1. HfF2I2 (space group Cmmm, #65), under uniaxial strain of +1.6% in the [100] direction: PBE+D3(BJ) atomic volume 31.3 Å^3/atom
2. zinc-blende InSb (space group F-43m): r²SCAN atomic volume 35.2 Å^3/atom [experimental value: volume = 33.85 Å³/atom (diffraction)]